[r2SCAN meta-GGA] ZrNi6Si4 (P-6m2): lattice constant a = 6.521 Å, lattice constant c = 3.592 Å, density = 6.975 g/cm³, mean distance to the nearest neighbour = 2.303 Å
[HSE06 hybrid DFT] Mg2Zn3Se4Te (No. 160), uniaxially strained by -2.4% along [1-100]: lattice constant a = 4.092 Å, lattice constant c = 51.72 Å, density = 4.495 g/cm³, mean distance to the nearest neighbour = 2.510 Å, shortest distance from Se to its first shell of neighbours = 2.464 Å, longest distance from Se to its first shell of neighbours = 2.575 Å
[r2SCAN meta-GGA] YScN2 (No. 12): lattice constant a = 17.29 Å, lattice constant b = 3.331 Å, lattice constant c = 5.784 Å, density = 5.136 g/cm³, mean distance to the nearest neighbour = 2.309 Å, β of the conventional cell = 109.5 °
[HSE06 hybrid DFT] Sr2GeO4 (No. 139): lattice constant a = 3.836 Å, lattice constant c = 12.34 Å, density = 5.703 g/cm³, mean distance to the nearest neighbour = 2.073 Å
[r2SCAN meta-GGA] orthorhombic ZnAs, at 8 GPa: lattice constant a = 5.498 Å, lattice constant b = 7.059 Å, lattice constant c = 7.321 Å, density = 6.560 g/cm³, mean distance to the nearest neighbour = 2.395 Å, shortest distance from As to its first shell of neighbours = 2.393 Å [measured: ZnAs (Pbca): a = 5.661, b = 7.277, c = 7.56 Å (100 K, diffraction, on the paper's own axes)]
[r2SCAN meta-GGA] cristobalite-type BAsO4: lattice constant a = 4.495 Å, lattice constant c = 6.824 Å, density = 3.606 g/cm³, mean distance to the nearest neighbour = 1.508 Å, shortest distance from O to its first shell of neighbours = 1.471 Å, longest distance from O to its first shell of neighbours = 1.471 Å [measured: a = 4.467, c = 6.79 Å (tetragonal), density = 3.64 g/cm³ (tetragonal, 298 K)]
[r2SCAN meta-GGA] Ca2Cu2PAs (No. 187), uniaxially strained by -0.8% along [1-100]: lattice constant a = 4.064 Å, lattice constant c = 7.937 Å, density = 4.559 g/cm³, mean distance to the nearest neighbour = 2.579 Å, shortest distance from P to its first shell of neighbours = 2.344 Å, longest distance from P to its first shell of neighbours = 2.356 Å
[r2SCAN meta-GGA] Cu2ZnSiSe2Te2 (No. 42), uniaxially strained by -2% along [001]: lattice constant a = 8.161 Å, lattice constant b = 8.272 Å, lattice constant c = 11.23 Å, density = 5.554 g/cm³, mean distance to the nearest neighbour = 2.429 Å, shortest distance from Cu to its first shell of neighbours = 2.410 Å
[HSE06 hybrid DFT] Na2TlPO4 (No. 121): lattice constant a = 5.620 Å, lattice constant c = 7.487 Å, density = 4.850 g/cm³, mean distance to the nearest neighbour = 1.907 Å
[r2SCAN meta-GGA] TlTeS (No. 1): lattice constant a = 4.593 Å, lattice constant b = 6.871 Å, lattice constant c = 7.008 Å, density = 6.310 g/cm³, mean distance to the nearest neighbour = 2.672 Å, shortest distance from Te to its first shell of neighbours = 2.386 Å
[r2SCAN meta-GGA] TiWSi2O8 (Imm2) (remark: doubtful: two programs disagree under PBEsol): lattice constant a = 6.109 Å
[r2SCAN meta-GGA] InGa2AlSb4 (No. 12): lattice constant a = 15.55 Å, lattice constant b = 4.083 Å, lattice constant c = 7.050 Å, density = 6.390 g/cm³, mean distance to the nearest neighbour = 2.891 Å, β of the conventional cell = 116.8 °
[r2SCAN meta-GGA] ordered Mg0.75Zn0.25O (No. 12), at 4.5 GPa: lattice constant a = 9.803 Å, lattice constant b = 2.959 Å, lattice constant c = 5.121 Å, density = 4.593 g/cm³, mean distance to the nearest neighbour = 2.082 Å, shortest distance from Mg to its first shell of neighbours = 2.073 Å
[r2SCAN meta-GGA] Ti6HfNb2In3 (No. 65), under biaxial strain of +1.2% in the (001) plane: lattice constant a = 4.838 Å, lattice constant b = 14.46 Å, lattice constant c = 6.466 Å, density = 7.311 g/cm³, mean distance to the nearest neighbour = 2.848 Å, shortest distance from Ti to its first shell of neighbours = 2.800 Å
[r2SCAN+D3(BJ)] stibnite Sb2S3 (No. 62): lattice constant a = 11.46 Å, lattice constant b = 3.838 Å, lattice constant c = 11.19 Å, density = 4.587 g/cm³, mean distance to the nearest neighbour = 2.503 Å, mean distance from S to its nearest neighbour = 2.509 Å [measured: a = 11.292, b = 3.828, c = 11.205 Å (128 K, diffraction, on the paper's own axes), density = 4.6 g/cm³ (black, 298 K)]
[r2SCAN meta-GGA] MnIrPtAu (No. 47): lattice constant a = 3.867 Å, lattice constant b = 3.956 Å, lattice constant c = 3.965 Å, density = 17.50 g/cm³, mean distance to the nearest neighbour = 2.766 Å
[r2SCAN meta-GGA] HfTa3Si2 (No. 42): lattice constant a = 5.089 Å, lattice constant b = 8.888 Å, lattice constant c = 8.767 Å, density = 13.02 g/cm³, mean distance to the nearest neighbour = 2.623 Å, mean distance from Hf to its 15 nearest neighbours = 3.049 Å
[HSE06 hybrid DFT] SrC2-I, under biaxial strain of +1.2% in the (110) plane: lattice constant a = 4.126 Å, lattice constant c = 6.876 Å, density = 3.167 g/cm³, mean distance to the nearest neighbour = 1.773 Å, shortest distance from C to its first shell of neighbours = 1.253 Å, longest distance from C to its first shell of neighbours = 1.253 Å [measured: unstrained SrC2 (I4/mmm): a = 4.11 Å, density = 3.26 g/cm³ (X-ray density)]
[DFT (PBEsol)] MgZn4Al2 (C2/m): lattice constant a = 8.346 Å, lattice constant b = 6.601 Å, lattice constant c = 5.131 Å, density = 5.045 g/cm³, mean distance to the nearest neighbour = 2.609 Å, β of the conventional cell = 127.7 °
[r2SCAN meta-GGA] Sc4La3BiO12 (P1): lattice constant a = 5.743 Å, lattice constant b = 5.747 Å, lattice constant c = 9.963 Å, density = 6.157 g/cm³, mean distance to the nearest neighbour = 2.135 Å, shortest distance from O to its first shell of neighbours = 2.029 Å
[r2SCAN+D3(BJ)] TeS2 (No. 5) (remark: doubtful: two programs disagree under rev-vdW-DF2): lattice constant a = 7.918 Å, lattice constant b = 4.184 Å, mean distance to the nearest neighbour = 2.201 Å
[r2SCAN meta-GGA] CdHOBr (No. 186), under biaxial strain of +3% in the (0001) plane: lattice constant a = 3.880 Å, lattice constant c = 10.28 Å, density = 5.188 g/cm³, mean distance to the nearest neighbour = 1.769 Å, shortest distance from Cd to its first shell of neighbours = 2.336 Å, longest distance from Cd to its first shell of neighbours = 2.336 Å
[r2SCAN meta-GGA] FeB-type HfSi (No. 62), at 2.5 GPa: lattice constant a = 6.827 Å, lattice constant b = 3.754 Å, lattice constant c = 5.202 Å, density = 10.29 g/cm³, mean distance to the nearest neighbour = 2.564 Å, shortest distance from Si to its first shell of neighbours = 2.440 Å [measured: HfSi (FeB type, Pnma) at ambient pressure: density = 10.27 g/cm³; HfSi (Pnma): a = 6.889, b = 3.772, c = 5.223 Å (diffraction, on the paper's own axes)]
[DFT (PBEsol)] ScCdInO4 (No. 160): lattice constant a = 3.445 Å, lattice constant c = 27.79 Å, density = 5.863 g/cm³, mean distance to the nearest neighbour = 2.104 Å
[HSE06 hybrid DFT] Ga4AlAs3N2 (No. 5), at 16 GPa: lattice constant a = 10.91 Å, lattice constant b = 4.978 Å, lattice constant c = 7.811 Å, density = 6.064 g/cm³, mean distance to the nearest neighbour = 2.033 Å, shortest distance from Ga to its first shell of neighbours = 1.923 Å
[r2SCAN meta-GGA] HfSiC2 (No. 156), uniaxially strained by +0.5% along [0001]: lattice constant a = 3.360 Å, lattice constant c = 5.365 Å, density = 7.301 g/cm³, mean distance to the nearest neighbour = 1.948 Å, shortest distance from Hf to its first shell of neighbours = 2.079 Å, longest distance from Hf to its first shell of neighbours = 2.235 Å
[r2SCAN meta-GGA] Ga4N3P (I-42m): lattice constant a = 4.764 Å, lattice constant c = 9.401 Å, density = 5.477 g/cm³, mean distance to the nearest neighbour = 2.016 Å
[r2SCAN meta-GGA] GeSiCSn (No. 156), at 15 GPa: lattice constant a = 3.569 Å, lattice constant c = 5.969 Å, density = 5.836 g/cm³, mean distance to the nearest neighbour = 2.035 Å, shortest distance from Si to its first shell of neighbours = 1.855 Å, longest distance from Si to its first shell of neighbours = 1.855 Å
[r2SCAN meta-GGA] HfZr2SiO8 (No. 121): lattice constant a = 4.956 Å, lattice constant c = 10.43 Å, density = 6.704 g/cm³, mean distance to the nearest neighbour = 1.886 Å, shortest distance from Zr to its first shell of neighbours = 2.030 Å, longest distance from Zr to its first shell of neighbours = 2.030 Å
[DFT (PBEsol)] BiInO3 (No. 161): lattice constant a = 5.837 Å, lattice constant c = 14.58 Å, density = 8.613 g/cm³, mean distance to the nearest neighbour = 2.162 Å, mean distance from Bi to its 6 nearest neighbours = 2.389 Å
[r2SCAN+D3(BJ)] BiSb3S4Te2 (No. 8): lattice constant a = 19.29 Å, lattice constant b = 4.050 Å, lattice constant c = 7.096 Å, density = 5.778 g/cm³, mean distance to the nearest neighbour = 2.755 Å, β of the conventional cell = 96.92 °
[r2SCAN meta-GGA] Mg4ZnO5 (R-3m), at 12 GPa: lattice constant a = 2.920 Å, lattice constant c = 35.73 Å, density = 4.581 g/cm³, mean distance to the nearest neighbour = 2.058 Å, shortest distance from O to its first shell of neighbours = 2.045 Å, longest distance from O to its first shell of neighbours = 2.096 Å